Q: What does DFT (LDA) give for Ga4As3P (No. 8) (-1% biaxial strain in the (001) plane)?
A: The mean electron effective mass is 0.10 m_e.
In the lab, GaP0.25As0.75 (alloy, F-43m) shows an electron mass of 0.15 m_e (5.7e+18 carriers per cm³, 300 K, n-type, reflectivity and Faraday rotation).

Q: What does PBE+D3(BJ) give for NaHF2 (R-3m) (-3.6% uniaxial strain along [0001], other dimensions held) (remark: doubtful; without LO-TO splitting)?
A: The highest zone-center phonon frequency is 1739 cm-1.
In the lab, unstrained NaHF2 (R-3m) shows a highest zone-centre phonon of 1500 cm⁻¹ (A2u, HF2 asymmetric stretch, broad band, vibrational and neutron spectroscopy).

Task: estimate the HSE06@PBE result for a sheet of Hf3Se5S (+1.6% biaxial strain in its plane).
Answer: electron affinity 4.51 eV

Q: What does PBE0+D3(BJ)-ATM give for Al4P3Sb (No. 8)?
A: The calculated band gap is 1.98 eV.

Q: What does DFT (PBEsol) give for SnGe7 (No. 38)?
A: The lattice constant a is 4.099 Å, the lattice constant b is 8.196 Å, the lattice constant c is 11.61 Å, the density is 5.341 g/cm³, the mean distance to the nearest neighbour is 2.484 Å and the shortest distance from Sn to its first shell of neighbours is 2.575 Å.

Task: estimate the PBE+U result for EuPtGa4 (No. 11).
Answer: largest spin moment on one atom 6.700 μB

Task: estimate the DFT (PBEsol) result for Ga3PAsSb (No. 156) (+0.75% biaxial strain in the (0001) plane).
Answer: strain normal to the (0001) plane -0.349 %

Q: What does GLLB-SC give for AlB3N4 (No. 6) (-2% uniaxial strain along [100])?
A: The mean electron effective mass is 0.64 m_e.

Q: What does PBEsol+U give for rutile germania (at 4.5 GPa)?
A: The volume is 9.2 Å³/atom.
When GeO2 (P42/mnm) at ambient pressure is measured, the volume is 9.26 Å³/atom (diffraction).

Task: estimate the RPBE+D3 result for InAlSb2 (R3m).
Answer: volume 32.7 Å³/atom

Task: estimate the RPBE result for Cd3PSb (No. 67) (remark: doubtful: it relaxed to a cell whose proportions differ from the given one's by over 8%).
Answer: formation energy 0.10 eV/atom

Q: What does SCAN give for matlockite (PbFCl)?
A: The mean electron effective mass is 0.44 m_e.

Task: estimate the DFT (r2SCAN) result for chromium niobate (No. 65) (spins alternating (010) planes).
Answer: largest spin moment on one atom 2.412 μB

Q: What does r2SCAN+SOC give for MgPb5Se3Te3 (No. 156)?
A: The volume is 39.7 Å³/atom.

Task: estimate the optB88-vdW result for antimony (No. 194).
Answer: density of states within about 0.2 eV of the Fermi level 0.718 states/eV per atom and mean Fermi velocity 10.28 10⁵ m/s

Task: estimate the DFT (r2SCAN) result for Sn2Ge5Si (No. 156) (+2.4% shear strain between [0001] and [11-20]).
Answer: calculated band gap 0.00 eV